Calculated properties

## CoPtF6 [R-3]
SevenNet-l3i5 (machine-learned potential) results
volume per atom: 13.3 Å^3/atom
measured: volume 12.46 Å³/atom (diffraction)

## Ge4SSe2Te [R3m]
SOGGA11 results
remark: doubtful: it relaxed to a cell whose proportions differ from the given one's by over 8%
enthalpy of formation: -0.16 eV/atom

## CaRhCoP2 [I-4m2]
PBEsol+DMFT results
maximum long-time d-shell magnetic moment in the paramagnetic phase: 0.459 μ_B
instantaneous d-shell moment (maximum over sites): 1.429 μ_B
quasiparticle mass renormalisation: 1.579

## TiW2MoS2Se6 [Pmm2]
rVV10 results
enthalpy of formation: -0.69 eV/atom

## MgCd3S4 [P-43m], -1.6% isotropic strain within the (001) plane
PET-OMat-S (machine-learned potential) results
remark: without LO-TO splitting
highest optical phonon frequency at Γ: 325 1/cm

## Pb2CdSnTe4 [R3m], under uniaxial strain of +1% in the [0001] direction
PBEsol results
strain energy Es: 0.377 meV per atom
uniaxial tensile stress (negative in compression): 0.392 GPa

## Ba2LaTaO6 [R-3], under uniaxial strain of +2.4% in the [1-100] direction, other dimensions fixed
PBEsol results
remark: without LO-TO splitting
highest optical phonon frequency at Γ: 750 1/cm

## Cd6BeS7 [R3m]
r2SCAN results
C13: 46.82 GPa
C33: 115.0 GPa
C44: 15.01 GPa
Poisson's ratio νH in the Hill approximation: 0.410
polycrystalline longitudinal sound velocity: 4.167 km s⁻¹
polycrystalline transverse sound velocity: 1.630 km s⁻¹

## Sn3As2Se5S [P1]
PBEsol results
volume per atom: 26.8 Å^3/atom

## Fr2MgZnI6 [P-3m1]
PET-MAD-S 1.6+D3(BJ) (machine-learned potential) results
modulus of rigidity (Hill average): 10.61 GPa
Hill-averaged Young's modulus: 26.34 GPa
highest phonon frequency at q = 0 for the cell used in the calculation: 245.1 1/cm
alloy formation enthalpy from the P63/mmc parent compounds FrMgI3 and FrZnI3: -2.675 meV per atom
Poisson's ratio νH in the Hill approximation: 0.241

## SrCo2Pb2 [I4/mmm]
LDA results
volume per atom: 21.1 Å^3/atom

## SrPb2SiCl2 [C2/m]
MGGAC results
computed E_gap: 0.00 eV